First-principles data

(11-20)-oriented trigonal ordered In₀.₅Ga₀.₅N surface [P3m1, #156], 5.0 Å thick by HSE06@PBE → electron affinity 4.49 eV
ZrHfCl6 [P-31m] by rVV10 (remark: doubtful: it includes the strain energy of another functional's geometry) → formation energy -1.92 eV/atom
rhombohedral cesium dichloroiodide (CsICl₂) [R-3m, #166] by DFT (PBEsol) → formation energy -1.27 eV/atom [experiment: formation enthalpy -511 kJ/mol (powder, reaction calorimetry with aqueous silver nitrate)]
tetragonal SnCuO₂ [P4mm, #99] by PBE+D3(BJ) → volume 15.6 Å³/atom
(11-20)-oriented trigonal ordered Ga₀.₅Al₀.₅N surface [P3m1, #156], 6.3 Å thick by DFT (PBE) → mean distance to the nearest neighbour 1.855 Å, distance between the film's outermost nuclei 4.870 Å, shortest distance between two atoms 1.804 Å
orthorhombic titanium orthosilicate (TiSiO₄) [Cmmm, #65], neutral Si vacancy, pure-element reservoirs, 24-atom supercell by DFT (PBE) (remark: doubtful: it includes the strain energy of another functional's geometry) → formation energy 12.33 eV
trigonal Ge₂SbGaTe₅ [P3m1, #156], neutral Te on the Ga site, 36-atom supercell by DFT-LDA → density of states within about 0.4 eV of the Fermi level 0.310 states/eV per atom
orthorhombic HfGeSi [F222, #22] by PW91 → density of states within about 0.4 eV of the Fermi level 0.315 states/eV per atom
monoclinic ordered In₀.₅Ga₀.₅Sb [Cm, #8], neutral Sb vacancy (next to 4 In and 2 Sb), 32-atom supercell by DFT (PBEsol) → mean outward shift of the defect site's first shell of neighbours -0.418 Å, largest shift of a host atom 1.408 Å
Cs2AgInCl6 double perovskite [Fm-3m] by DFT (PBEsol) → longitudinal speed of sound in a polycrystal 3.440 km/s, transverse speed of sound in a polycrystal 1.716 km/s, elastic Debye temperature 189.0 K
(010)-oriented monoclinic ordered In₀.₅Ga₀.₂₅Al₀.₂₅P surface [Cm, #8], 10.0 Å thick by HSE06@PBE → ionization potential 5.78 eV
(11-20)-oriented WC-type tungsten mononitride surface, 14.2 Å thick by DFT (PBEsol) → mean distance to the nearest neighbour 2.142 Å, distance between the film's outermost nuclei 12.64 Å, shortest distance between two atoms 2.086 Å
monoclinic Hf₂TiS₆ [C2/m, #12] by PET-MAD-S 1.6+D3(BJ) (machine-learned potential) → formation energy -1.79 eV/atom
monoclinic ordered SnS₀.₅Se₁.₅ [P2₁/m, #11], 2D slab, layer count 1 by PBE+D3(BJ) → hole mass (harmonic mean over directions) 0.353 m_e
trigonal lanthanum yttrium oxide (LaYO₃) [P3m1, #156], (11-20) face, 7.6 Å thick by DFT (PBEsol) → surface energy 1.15 J/m2
orthorhombic LiInSnO₄ [Pmc2₁, #26], neutral In vacancy, pure-element reservoirs, 28-atom supercell by DFT-LDA (remark: doubtful: it includes the strain energy of another functional's geometry) → formation energy 9.37 eV
orthorhombic magnesium orthosilicate (Mg₂SiO₄) [Pbam, #55], (010) face, 13.2 Å thick by rigid-ion Morse (force field) → surface energy 1.73 J/m2
(11-20)-oriented rhombohedral ordered Ge₀.₅Sn₀.₅S₀.₅Se₀.₅ surface [R3m, #160], 6.0 Å thick by DFT-LDA → calculated smallest direct gap 1.235 eV
GdSb [Fm-3m], (001) surface, 9.2 Å film by DFT-LDA → largest spin moment on one atom 6.782 μB
4H hexagonal silver by DFT (PBEsol) → volume 16.7 Å³/atom [experiment: volume 18.04 Å³/atom (diffraction)]
MgZnS2 [R3m], (11-20) surface, 5.8 Å film by DFT (PBE) → ionization potential 6.06 eV
MnCo3 [Pm-3m] by DFT (PBE) (remark: doubtful: the run may have ended in a false, metastable or unconverged electronic or spin state) → magnetic moment 0.01 μB/atom [experiment: Co0.75Mn0.25 (alloy, Fm-3m): saturation moment per atom 0.5 μB (magnetisation)]
Ba3NAs [Pm-3m] by DFT (PBEsol) → calculated gap between filled and empty levels 0.000 eV
orthorhombic tin monosulfide [Pnma, #62] by vdW-DF-cx → volume 24.4 Å³/atom [experiment: volume 24.31 Å³/atom (diffraction)]
SbGaSe₂Te, 2D slab by HSE06@PBE (remark: doubtful) → electron affinity 4.18 eV
(010)-oriented monoclinic ordered Sb₂Se₁.₅Te₁.₅ surface [C2/m, #12], 8.3 Å thick by HSEsol → calculated band gap 1.13 eV [experiment: bulk Sb2Se1.5Te1.5 (alloy): optical gap 0.09 eV (optical properties)]
B2 AgY by MACE-MPA-0 (machine-learned potential) → volume 24.4 Å³/atom [experiment: volume 23.70 Å³/atom (diffraction)]
(010)-oriented monoclinic Cd₅HgS₆ surface [Cm, #8], 18.9 Å thick by r2SCAN meta-GGA → ionization potential 6.09 eV
ordered Ta₀.₅Nb₀.₅MoSe₄, 2D slab by DFT (PBEsol) (remark: doubtful) → density of states within about 0.4 eV of the Fermi level 0.528 states/eV per atom
(110)-oriented zinc-blende copper(I) chloride surface [F-43m, #216], 5.6 Å thick by HSE06 hybrid DFT → electron affinity 3.54 eV
orthorhombic In₂NP [Pmn2₁, #31] by DFT (PBE) → calculated band gap 0.00 eV
trigonal HfNbAlC [P-3m1, #164], neutral C vacancy (next to 6 Nb), 32-atom supercell by r2SCAN meta-GGA → mean outward shift of the defect site's first shell of neighbours 0.019 Å, largest shift of a host atom 0.020 Å